First-principles data

compound	symmetry	system	measured	theory	remark	top zone-centre optical mode [cm⁻¹]
1T-platinum disulfide	-	(10-10) plane strained biaxially by -3%	PtS2 (P-3m1): highest zone-centre phonon = 343 cm⁻¹ (film, Raman)	HSE06+D3	without LO-TO splitting	359
ScPt8	I4/mmm, No. 139	-	-	r2SCAN	without LO-TO splitting	258
zinc-blende indium antimonide	F-43m, No. 216	-	highest zone-centre phonon = 180 cm⁻¹ (zinc blende, Raman spectroscopy)	PET-OMAD-S+D3(BJ) (machine-learned potential)	without LO-TO splitting	183
Hg3Al3Sb3SO2	Cm, No. 8	-	-	r2SCAN	without LO-TO splitting	810